Calculated properties

SSeTa [P3m1] by vdW-DF3-opt2 => theoretical density 7.99 g/cc, energy above the convex hull of competing phases 24 meV atom⁻¹, density of states at the Fermi level 0.53 per eV per atom
CaInMg [P$\bar{6}$2m] by r²SCAN, for the best-conducting or the mean polarisation => energy of the lowest-lying plasmon mode for the most conducting or the mean polarization 11.09 eV
NbO$_{4}$Sb [Pnna] by r²SCAN with independent particles and HSE06's gap, where absorption reaches 1 per μm (remark: by direct transitions alone, 0.25 eV above the indirect gap) => threshold energy hν for an absorption coefficient of 1 per micron 3.81 eV
Na$_{4}$O$_{5}$W [P$\bar{1}$] by r²SCAN, of the electrons alone, at long wavelengths => refractive index 1.784, birefringence 0.089
ilmenite sodium niobate by r2SCAN => theoretical density 4.25 g/cc, energy above the convex hull of competing phases -49 meV atom⁻¹, cohesive energy 5.95 eV/atom [expt.: NaNbO3 (orthorhombic, Pbcm): density = 4.55 g/cm³]
thorium titanate [P$\bar{3}$1m] by HSE06 => magnetic moment per atom 0.00 μB/atom
AlF3 [Fd-3m] by r²SCAN+rVV10 => theoretical density 2.51 g/cc, energy above the convex hull of competing phases 37 meV atom⁻¹, cohesive energy 5.47 eV/atom [expt.: AlF3 (R-3c): cohesive energy = 2067.5 kJ/mol (298.15 K, enthalpy of atomisation at 298 K); AlF3 (trigonal, R-3c): density = 3.1 g/cm³]
CaAl2Si2-type As$_{2}$BaCd$_{2}$ by r²SCAN, of the electrons alone, at long wavelengths => refractive index 3.440, birefringence 0.266
CdCs$_{2}$Se$_{4}$Ti [C2/c] by HSE06 => theoretical smallest direct gap 2.33 eV
La$_{2}$MgSi$_{2}$Te$_{2}$ [R3m] by r2SCAN => formation enthalpy -1.16 eV/atom
ILaO$_{2}$Pb [Cmcm] by HSE06 => magnetic moment per atom 0.00 μB/atom
Tl2Hg3Se4 [C2/c] by DD-RSH-CAM with spin-orbit coupling => theoretical energy band gap 1.83 eV [expt.: optical gap = 1.57 eV (at an unstated temperature)]
B$_{3}$HgLiO$_{6}$ [P2$_{1}$] by HSE06 => static k value 4.6
BaBiPd [P6$_{3}$/mmc] by r2SCAN => phonon-limited electrical resistivity at 300 K in the lowest-resistivity direction 31.70 μΩ-cm, resistivity anisotropy ρ$_{max}$/ρ$_{min}$ 26.90, ρ$_{ph}$(77 K) from Ziman's formula with r2SCAN 10.94 μΩ-cm, r2SCAN phonon-limited TCR at 300 K 0.34 % per K, τ$_{Drude}$ (300 K, r2SCAN) 6.8 fs, r2SCAN plasma frequency 3.93 eV
AlAs$_{2}$K$_{3}$O$_{6}$ [P$\bar{3}$m1] by r2SCAN => magnetic moment per atom 0.00 μB/atom
GaInPt [F$\bar{4}$3m] by r2SCAN => solar absorption efficiency of a flat surface 24 %, localized surface plasmon resonance quality factor −ε$_{1}$/ε$_{2}$ at 800 nm 2.91, reflectance at 800 nm 89 %, T$_{vis}$ (daylight, 10 nm thick film) 51 %
Au$_{3}$Cs$_{2}$Zn$_{3}$ [P3m1] by r²SCAN+rVV10 => transport spin polarisation P$_{t}$ (negative for minority spin) 0.0 %, Fermi velocity (RMS average) 8.05 10⁵ m/s, ħω_p (minimum over directions) 1.25 eV, product of bulk resistivity and electron mean free path 25.7 10⁻¹⁶ Ω m², ρ × λ (best axis) 18.1 10⁻¹⁶ Ω m², ρ × λ (worst-case axis) 148.0 10⁻¹⁶ Ω m²
CdGe2S4 [I-4] by r²SCAN+rVV10 => lowest optical phonon frequency at Γ -38 cm^-1, wavenumber of the highest vibrational mode at the Brillouin zone center with TO–LO splitting 406 cm^-1
Rh$_{2}$YZn$_{3}$ [Pma2] by PBEsol => lowest optical phonon frequency at Γ 30 cm^-1, highest zone-centre vibrational wavenumber excluding the longitudinal-optical (LO) shift 287 cm^-1, frequency ω for in-phase motion of yttrium and its periodic copies 108 cm^-1
rubidium germanium bromide [R3m], start: r²SCAN by derived from G0W0 from r²SCAN => theoretical absolute difference between the G0W0 band gap and 1.7 eV 0.15 eV
H$_{5}$La$_{2}$ [I4$_{1}$/amd] by r²SCAN+rVV10, from the Fermi surface => average plasma frequency 2.33 eV
AlRbS$_{2}$ [I4/mcm] by r²SCAN+rVV10 => formation enthalpy -1.47 eV/atom
AsClSr$_{2}$ [C2/c] by r2SCAN => formation enthalpy -1.98 eV/atom
AlRhSi [Pnma] by r²SCAN, from the optical spectrum => conduction-electron plasma energy 3.65 eV